| compound | symmetry | case | functional | remark | result | lab value |
|---|---|---|---|---|---|---|
| rutile SnO$_2$(001) surface | P4$_2$/mnm | t$_{film}$ = 4.8 Å | vdW-DF-cx | - | conduction band minimum below the vacuum level 5.71 eV | SnO2 (P42/mnm): electron affinity = 4.8 eV |
| 1T-IrTe$_2$ | - | I atom occupying a Te lattice site, 1 in every 18 substituted | rev-vdW-DF2 | doubtful | density of states N(E) averaged over approximately E$_F$ ± 0.4 eV 0.488 states/eV per atom | - |
| LaScAl2O6 | Imm2 | (100) surface, 5.3 Å film | PBEsol | doubtful: the cells may differ in a second way, such as a distortion that only some of them made, so their differences needn't come from the stated change | surface energy γ 1.21 J m⁻² | - |
| Ga$_3$In$_2$AlAs$_6$ | P31m | - | PBEsol | - | mean atomic volume 24.6 Å3/atom | - |
| Al$_2$Sc$_3$N$_5$(010) surface | Immm | t$_{film}$ = 6.6 Å | MACE-MPA-0 (machine-learned potential) | - | surface energy γ 1.10 J m⁻² | - |
| ZnCsBr$_3$ | P6$_3$/mmc | - | PET-OMat-S (machine-learned potential) | - | B$_0$ 11 GPa | - |
| ICl$_3$F$_{12}$ | Cm | - | rev-vdW-DF2 | doubtful | electron band mass 4.29 m₀ | - |
| Na$_2$TeO$_3$(100) surface | Pma2 | t$_{film}$ = 21.2 Å | r2SCAN | doubtful | conduction band minimum below the vacuum level 1.30 eV | - |
| ScBa$_2$CAs | P$\bar{6}$m2 | - | PBE | - | lattice parameter along the a axis 4.162 Å; unit-cell edge length c 10.14 Å; mass density 4.438 g/cm^3; mean nearest-neighbour (NN) spacing 2.819 Å; shortest interatomic distance 2.403 Å | - |
| PbSiGe2 | P-4m2 | As substituting for Ge, 1 in 16 | r2SCAN | doubtful: it includes the strain energy of another functional's geometry | ΔE$_{sub}$ 0.17 eV | - |
| fluorite-type LuH$_2$(110) surface | - | t$_{film}$ = 7.0 Å | r2SCAN | doubtful: it includes the strain energy of another functional's geometry | surface energy γ 1.36 J m⁻² | - |
| TaK$_3$O$_8$ | I$\bar{4}$2m | Rb atom occupying a K lattice site (8-fold site), 1 in every 6 substituted | r2SCAN | doubtful: it includes the strain energy of another functional's geometry | ΔE$_{sub}$ 0.09 eV | - |
| orthorhombic tridymite (SiO$_2$) | C222$_1$ | (110) slab, t$_{film}$ = 13.2 Å | HSE06@PBE | - | calculated lowest direct band-gap energy E$_{dir}$ 3.503 eV | bulk SiO2 (P42/mnm): optical gap = 8.75 eV (single crystal, 290 K, optical absorption threshold) |
| Ca$_4$Sr | I4/m | - | PBEsol | - | lattice parameter along the a axis 8.723 Å; unit-cell edge length c 5.609 Å; mass density 1.929 g/cm^3; mean nearest-neighbour (NN) spacing 3.854 Å; mean Sr–neighbor distance (12 nearest neighbors) 3.933 Å | - |
| Fe2CoNi | P4/mmm | (110) surface, 4.0 Å film | r2SCAN | doubtful: the cells may differ in a second way, such as a distortion that only some of them made, so their differences needn't come from the stated change | net magnetic moment μ 2.08 μB per atom | - |
| MnP-type PtSi | - | In atom occupying a Si lattice site, with 6.25% indium | optB88-vdW | - | density of states N(E) averaged over approximately E$_F$ ± 0.4 eV 0.242 states/eV per atom | - |
| FeB-type TiSi | Pnma | neutral Ti-on-Si antisite, 32-atom cell | PBEsol | - | density of states N(E) averaged over approximately E$_F$ ± 0.4 eV 0.546 states/eV per atom | - |
| PtSeTe | Cm | S atom occupying a Se lattice site (site 2 of 3), 1 in every 9 substituted | LDA | doubtful: it includes the strain energy of another functional's geometry | ΔE$_{sub}$ 0.02 eV | - |
| ZrTiP2Cl2 | Pm | freestanding sheet, 1-layer slab | rVV10 | - | heat of formation -1.07 eV/atom | - |
| WSiC$_2$(11$\bar{2}$0) surface | P3m1 | t$_{film}$ = 4.6 Å | PBE | doubtful: it includes the strain energy of another functional's geometry | surface energy γ 2.06 J m⁻² | - |
| InAlAs2 | P1 | Si substituting for In (site 2 of 3), 1 in 6 | PBEsol | - | calculated widest band gap in the vicinity of the Fermi level 0.573 eV; calculated energy of the lowest unoccupied state relative to the highest occupied state 0.000 eV | - |
| hcp La | P63/mmc | (10-10) surface, 6.3 Å film | r2SCAN | - | density of states N(E) averaged over approximately E$_F$ ± 0.2 eV 1.884 states/eV per atom | - |
| WTaN$_2$ | P$\bar{6}$m2 | - | PBEsol | - | density of states N(E) averaged over approximately E$_F$ ± 0.4 eV 0.396 states/eV per atom | - |
| alpha-quartz GeO$_2$(0001) surface | - | t$_{film}$ = 7.6 Å | r2SCAN | - | surface energy γ 1.03 J m⁻² | - |